Computed values

Al2Co3Mn (space group P-3m1), +3% axial strain in the [0001] direction
functional: PBEsol
lattice parameter a: 3.959 Å
lattice parameter c: 10.06 Å
density: 6.947 g/cc
⟨dNN⟩: 2.432 Å
smallest first-neighbour distance of cobalt: 2.428 Å
d_max from Co to its first coordination shell: 2.558 Å

cesium hexafluoroscandate (Cs3ScF6) (space group Fm-3m), in the Rb3ScF6 lattice
functional: PBEsol
median ħω of optical transitions: 12.99 eV

Au3Cu2La2 (space group C2/m), 3 GPa
functional: rSCAN
mean density of states in a window of roughly ±0.2 eV centred on EF: 0.549 states/eV per atom

NaSbTe2 (space group Amm2), P1 configuration, 50% heteroatomic pairs
functional: PET-OMat-S (machine-learned potential)
shear modulus (VRH average): 16.08 GPa
Young's modulus E in the Hill approximation: 39.12 GPa
largest normal-mode wavenumber at the simulation cell's Brillouin-zone center: 161.4 cm-1
configurational energy (C2/c ordering taken as zero): -0.926 meV atom⁻¹
VRH Poisson's ratio: 0.216
longitudinal wave velocity of the polycrystalline aggregate: 2.936 km/s

In5Ag8Ni (space group Amm2), (001) plane strained biaxially by -1%
functional: r2SCAN
mean density of states in a window of roughly ±0.4 eV centred on EF: 0.320 states/eV per atom
energy difference ΔE with respect to the unstrained lattice: 1.592 meV atom⁻¹
half-trace of the in-plane stress tensor (compression negative): -1.404 GPa

cesium tetrafluoroantimonate(III) (CsSbF4) (space group C2), in the CsAsF4 lattice
functional: r2SCAN
remark: doubtful
harmonic average of the effective mass of holes over crystal directions: 3.860 m_e

LiH3N3C3O3Cl (space group R3m)
functional: PBEsol
formation energy: -0.94 eV atom⁻¹

ZnPb3S3Se (space group Pmmm)
functional: PBEsol
volume: 24.1 A^3/atom

Mg2Cd8SeSTe8 (space group P1)
functional: r2SCAN
harmonic average of the effective mass of holes over crystal directions: 0.276 m_e

PdAg6 (space group R-3)
functional: GFN1-xTB (tight binding)
volume: 18.5 A^3/atom

WV2ZrN2 (space group Pmma)
functional: HSE12s
theoretical electronic band gap: 0.00 eV

wurtzite-stannite copper cadmium germanium sulfide, (010) plane strained biaxially by +0.5%
functional: HSE06
theoretical Eg^dir: 1.759 eV
energy difference ΔE with respect to the unstrained lattice: 0.265 meV atom⁻¹
half-trace of the in-plane stress tensor (compression negative): 0.640 GPa
measured: unstrained Cu2CdGeS4 (orthorhombic, Pmn21): band gap = 2.05 eV

In3Ru2Mn (space group P4/mmm)
functional: PET-OMat-S (machine-learned potential)
bulk elastic modulus: 115 GPa

carbon dioxide (CO2) (space group Pbcn), 4 GPa
functional: PET-OMAD-S+D3(BJ) (machine-learned potential)
volume: 11.4 A^3/atom
measured: CO2 (Pa-3) at ambient pressure: volume = 14.82 Å³/atom (150 K, diffraction)

C3H3BrN2O3 (space group P21/m)
functional: r²SCAN+D3(BJ)
volume: 11.7 A^3/atom

CdZn7 (space group Fm-3m)
functional: r2SCAN
volume: 15.4 A^3/atom

Au5CoCu4Bi2 (space group Cm), on the lattice of Ni5CoCu4Bi2
functional: PBEsol
mean density of states in a window of roughly ±0.4 eV centred on EF: 0.501 states/eV per atom
spin polarisation of the electronic states near the Fermi level: -26.94 %
maximum local spin moment: 0.668 Bohr magnetons

Mo4AlTi3Nb8 (space group Pm-3m)
functional: TPSS
mean density of states in a window of roughly ±0.4 eV centred on EF: 1.149 states/eV per atom

Au2AgSb (space group Pmmm)
functional: PBEsol
mean density of states in a window of roughly ±0.2 eV centred on EF: 0.355 states/eV per atom

In3Ti2Hf3 (space group Immm), +1.2% shear deformation between [001] and [100]
functional: optB88-vdW
mean density of states in a window of roughly ±0.2 eV centred on EF: 0.821 states/eV per atom

Cd2Pt3Fe (space group P4/mmm)
functional: PBEsol+SOC
mean density of states in a window of roughly ±0.2 eV centred on EF: 0.578 states/eV per atom
maximum local spin moment: 3.033 Bohr magnetons
maximum absolute m_orb over all atomic sites: 0.071 Bohr magnetons

SnAlCo4Mn2 (space group R-3m)
functional: optB88-vdW
remark: doubtful: it includes the strain energy of another functional's geometry
formation energy: -0.21 eV atom⁻¹

Sc4As2SbSe (space group P2/m), (001) plane strained biaxially by +3.6%
functional: PBEsol
volume: 21.8 A^3/atom

SnLi2GeS4 (space group Cm), (100) plane strained biaxially by -0.5%
functional: r2SCAN
me*: 0.50 m_e